Simulation summary

r²SCAN+rVV10+SOC predicts that a 2D form of F4 Ge1 Sn1 in P2_1 (N = 2 layers) (remark: doubtful) has an electron effective mass of 1.28 electron masses. mBJ predicts that substitutional Zn on the Ga site (ZnGa) (site 2 of 2) in Ga2 In1 O6 Sc1 in R3 (25% Zn substitution) has a net spin moment of the cell of 0.999 μB and a largest spin moment on one atom of 0.148 μB. PBE+D3(BJ) gives a Sb substitutional (SbTe) in trigonal tellurium in P3_221 (5.56% Sb substitution) (remark: doubtful) a mean distance from the doped site to its 2 nearest neighbours of 2.946 Å. SevenNet-l3i5 (machine-learned potential) predicts that Al1 Ga2 O6 Ti1 in R3 has a volume of 10.0 Å³ per atom. DFT (PBEsol) predicts that the (001) surface of Pd4S in P-421c (8.3 Å film) has a calculated band gap of 0.00 eV. DFT (PBE) predicts that Hf2 Mo1 O10 W1 in Cm (remark: doubtful: the average over energy may be far from the value at the Fermi level itself, and can even change the other way) has a density of states within about 0.4 eV of the Fermi level of 0.038 states/eV per atom. DFT (PBEsol) gives substitutional Cd on the Sb site (CdSb) (site 1 of 3) in a sheet of Bi1 Sb3 Se6 (1-in-6 replacement) (remark: doubtful) a work function of 5.53 eV. r2SCAN meta-GGA gives a neutral O-site vacancy (VO) (site 4 of 4) in La2 Nb1 O8 Ta1 in P2 (supercell of 24 atoms) a largest shift of a host atom of 0.301 Å. DFT-LDA gives substitutional In on the Sn site (InSn) in Se4 Sn1 Ti1 in P2_1/m (25% In substitution) a density of states within about 0.4 eV of the Fermi level of 0.349 states/eV per atom. DFT-LDA predicts that the (10-10) Se1 Sn3 Te2 surface in P-3m1 (3.8-Å-thick slab) (remark: doubtful: it includes the strain energy of another functional's geometry) has a surface energy of 0.62 J/m². PBE+D3(BJ) predicts that the (100) rutile germanium dioxide surface in P4_2/mnm (8.9-Å-thick slab) has an electron affinity of 6.16 eV. HSE06 hybrid DFT predicts that 1T-hafnium disulfide has a calculated band gap of 1.86 eV. Experiment gives HfS2 (P-3m1) a band gap of 1.99 eV (1T, CdI2-type, 300 K, optical absorption). AM05 gives Al2 Ga1 P3 in P3m1 (remark: doubtful: it includes the strain energy of another functional's geometry) a formation energy of -0.49 eV per atom. DFT (PBE) predicts that the (11-20) α-lithium gallate surface (8.7-Å-thick slab) has an ionization energy of 5.91 eV. HSE06 hybrid DFT gives a (110) slab of mercury selenide (t ≈ 9 Å, outermost Se atoms replaced with Te) a calculated band gap of 1.18 eV. DFT (PBEsol) gives a 2D form of Se7 Te1 Ti3 Zr1 a mean distance to the nearest neighbour of 2.558 Å, a height between the outermost atoms of 3.493 Å, a lattice constant a of 3.536 Å, a lattice constant b of 12.37 Å and a mean distance from Ti to its 6 nearest neighbours of 2.557 Å. r²SCAN+rVV10 gives a 2D form of Cr1 P2 Se8 V1 in C2 (N = 2 layers) a mean distance to the nearest neighbour of 2.257 Å, a height between the outermost atoms of 10.44 Å and a mean spacing of the layers of 6.474 Å. r2SCAN meta-GGA gives the (110) Nb1 Rh1 surface in P4/mmm (8.0-Å-thick slab) a work function of 4.38 eV. rev-vdW-DF2 gives a 2D form of GST124 in R3m (1-layer slab) a mean distance to the nearest neighbour of 2.981 Å, a height between the outermost atoms of 11.11 Å and a lattice constant a of 4.242 Å. DFT (PBEsol) predicts that substitutional O on the N site (ON) (next to 3 Ge) in Ge3 N8 Si3 in P-6 (1-in-16 replacement) has a lattice constant a of 7.927 Å, a lattice constant c of 3.009 Å, a mean distance from the doped site to its 3 nearest neighbours of 1.927 Å and a change in volume per atom of 1.694 %. DFT-LDA gives a neutral Hg-site vacancy (VHg) in Cd1 Hg1 Se1 Te1 in R3m (28-atom cell, μ_i = μ_i(pure element)) (remark: doubtful: it includes the strain energy of another functional's geometry) a formation energy of 2.91 eV. DFT (PBEsol) gives the (100) As1 Cu2 surface in P4/nmm (3.7-Å-thick slab) a surface energy of 0.89 J/m². DFT (PBEsol) predicts that C1 Ge1 Si2 in P-4m2 has a density of states within about 0.4 eV of the Fermi level of 0.202 states/eV per atom. DFT-LDA predicts that a neutral N interstitial (N_i) in α-germanium nitride (supercell of 28 atoms) has a net spin moment of the cell of 1 μB and a largest spin moment on one atom of 0.173 μB. DFT (PBEsol) predicts that Hg1 O8 Se2 Zn1 in Pm has a lattice constant a of 4.939 Å, a lattice constant b of 6.393 Å, a lattice constant c of 4.969 Å, a density of 5.862 g/cm³, a mean distance to the nearest neighbour of 1.740 Å and a β of the conventional cell of 94.84 °. HSE06@PBE gives the (10-10) Ga3 Li1 Na2 S3 Se3 surface in P31m (5.6-Å-thick slab) (remark: doubtful: the cells may differ in a second way, such as a distortion that only some of them made, so their differences needn't come from the stated change) an electron affinity of 2.95 eV. r2SCAN meta-GGA predicts that Mg substituting for Sc in Sc4Ir7Si6 in Im-3m (1 in 8) has a lattice constant a of 8.015 Å, a mean distance from the doped site to its 12 nearest neighbours of 2.847 Å and a change in volume per atom of -0.313 %. DFT (PBEsol) predicts that In4Sb2AsP in P-42m (remark: doubtful: it includes the strain energy of another functional's geometry) has a formation energy of -0.10 eV per atom. DFT (PBE) gives magnesium telluride in Fm-3m a lattice constant a of 5.975 Å. optB88-vdW gives a 2D form of Sb2 Se2 Te1 in R3m (N = 2 layers) (remark: doubtful) an ionization energy of 5.62 eV. PBE+D3 predicts that neutral N in an interstitial position (N_i) in hcp magnesium (36-atom cell, μ_i = μ_i(pure element)) (remark: doubtful: it includes the strain energy of another functional's geometry) has a formation energy of -1.02 eV. PBE+D3(BJ) predicts that a 2D form of Pt1 S4 Sn1 in P2/m (N = 3 layers) has an electron affinity of 4.90 eV.